Calculated properties

* Bi2Se3 (C2/m, no. 12), P = 1 GPa: r2SCAN+D3(BJ) volume 27.7 Å^3/atom; vs expt.: Bi2Se3 (R-3m) at ambient pressure: volume = 28.38 Å³/atom (diffraction)